Simulation summary

compound & space group & case & method & remark & result & experiment \\
\hline
NaSbSeTe & Pmn21 & neutral Na vacancy, 32-atom cell & PBE+D3(BJ) & - & mean radial shift ⟨Δr⟩ of the defect's first neighbours (negative if inward) 0.006 Å; maximum atomic displacement in the host lattice 0.086 Å & - \\
hcp Hf & P63/mmc & (10-10) surface, 13.9 Å film & GGA-PBE & - & DOS within ~0.2 eV of EF 1.186 states/eV per atom & - \\
wolframite-type ScTaO4 & P2/c & - & LDA & - & formation enthalpy -3.59 eV per atom & - \\
berndtite (SnS2) & P-3m1 & 2D form, 4L & LDA (VWN) & - & direction-averaged hole mass mh (harmonic mean) 1.834 mₑ & - \\
cubic ordered InSb0.75As0.25 & P-43m & - & LDA & doubtful: it includes the strain energy of another functional's geometry & formation enthalpy -0.07 eV per atom & - \\
monoclinic Ba4Mg2P3Cl3 & C2/m & - & WC & doubtful: it includes the strain energy of another functional's geometry & formation enthalpy -1.39 eV per atom & - \\
trigonal Pd3P2S8 & P-3m1 & 2D form, 1-layer slab & vdW-DF & doubtful: it includes the strain energy of another functional's geometry & formation enthalpy -0.30 eV per atom & - \\
trigonal MgZn2S2Se & P3m1 & neutral Se antisite on the S site (Se_S) (next to 3 Mg and 1 Zn), 24-site supercell & GGA-PBE & - & computed widest DOS gap near the Fermi level EF 1.702 eV; computed E_LUMO − E_HOMO 1.702 eV & - \\
(1 1 1) fcc Co surface & - & 12.0 Å slab & PW91 & - & magnetization M 1.64 μB per atom & - \\
hexagonal Be2TaVB2 & P-6m2 & W-on-vanadium substitution (W_V), site fraction 1/4 & GGA-PBE & - & DOS within ~0.4 eV of EF 0.178 states/eV per atom & - \\
(0 0 1) monoclinic ZnSnO3 surface & C2/m & 11.8 Å slab & r²SCAN & - & electron affinity 5.79 eV & - \\
HfScB4 & Immm & - & SevenNet-0 (machine-learned potential) & - & formation enthalpy -0.95 eV per atom & - \\
HfZrTi2N4 & I-4m2 & Bi substituting for Ti (site 2 of 2), 1 in 8 & GGA-PBE & - & energy of substitution 7.58 eV & - \\
ferroelectric orthorhombic HfO2 & - & - & GGA-PBEsol & - & V/N 11.0 Å^3/atom & HfO2 (P21/c): volume = 11.53 Å³/atom (diffraction) \\
(11-20) rhombohedral MgCdSTe surface & R3m & 4.3 Å slab & HSE06 & - & ionization potential (IP) 6.59 eV & - \\
Ti2CGe MAX phase & - & neutral Ge vacancy (V_Ge), 32-site supercell & GGA-PBEsol & - & DOS within ~0.4 eV of EF 0.475 states/eV per atom & - \\
Ga2Ge2O7 & C2/c & (001) surface, 13.9 Å film & HSE06@PBE & - & computed bandgap 4.44 eV & - \\
Mg2SnSiN4 & I-4 & - & PBE+D3 & - & electron band mass 0.27 mₑ & - \\
monoclinic NiP2O6 & C2/c & neutral Ni vacancy (V_Ni) (site 2 of 2), 36-site supercell & LDA+U & - & computed widest DOS gap near the Fermi level EF 2.459 eV; computed E_LUMO − E_HOMO 0.109 eV & - \\
(0 0 1) monoclinic MoRuNi surface & C2/m & 6.0 Å slab & r²SCAN & - & E_surf 3.10 J m-2 & - \\
(1 1 0) orthorhombic Ti2CuAl surface & Pmmm & 4.7 Å slab & GGA-PBE & - & E_surf 1.68 J m-2 & - \\
orthorhombic Ag3Cu3Sn2 & Pmm2 & neutral Sn vacancy (V_Sn) (site 2 of 2), -0.75% biaxial strain in the (100) plane of the ordered structure, 32-atom supercell, referenced to the pure elements & SevenNet-l3i5 (machine-learned potential) & doubtful: it relaxed to a cell whose proportions differ from the given one's by over 8% & ΔEf 1.13 eV & - \\
InAuAl2P4 & Pmm2 & - & revPBE+D3(BJ) & - & DOS within ~0.4 eV of EF 0.356 states/eV per atom & - \\
(0 0 1) orthorhombic BiPO4 surface & Cmcm & 14.4 Å slab & GGA-PBEsol & - & electron affinity 3.47 eV & - \\
Hf2ZrS3Se3 & - & neutral Zr antisite on the Hf site (Zr_Hf) (next to 2 S and 4 Se) in a sheet, 27-site supercell & GGA-PBE & - & electron affinity 5.09 eV & - \\
FeAg3 & Pm-3m & - & GGA-PBEsol & not the ground state & theoretical density 10.02 g/cm³; nearest-neighbor distance averaged over all atoms 2.812 Å; unit-cell edge length a 3.977 Å; average nearest-neighbor distance around Ag (CN = 12) 2.812 Å; average nearest-neighbor distance around Fe (CN = 12) 2.812 Å & - \\
LaY & P-6m2 & - & SevenNet-0 (machine-learned potential) & - & second-order elastic constant C44 5.37 GPa & - \\
tetragonal BaCaPd4As4 & I4/mmm & - & MACE-MPA-0 (machine-learned potential) & - & aggregate shear-wave velocity VS 1.854 km/s; elastic Debye temperature θD 223.8 K & - \\
rhombohedral NaInSe2 & R-3m & - & GGA-PBEsol & - & unit-cell edge length a 3.972 Å; c-axis length 20.90 Å & a = 3.972, c = 20.89 Å (powder, X-ray diffraction) \\
CaHfNP & R3m & (11-20) surface, 3.5 Å film & GGA-PBE & - & ionization potential (IP) 4.58 eV & - \\
(0 1 0) orthorhombic TiAl2 surface & Cmmm & 18.1 Å slab & LDA & - & DOS within ~0.2 eV of EF 0.448 states/eV per atom & - \\
AgAl & I41/amd & (001) surface, 10.5 Å film & GGA-PBE & - & computed bandgap 0.00 eV & - \\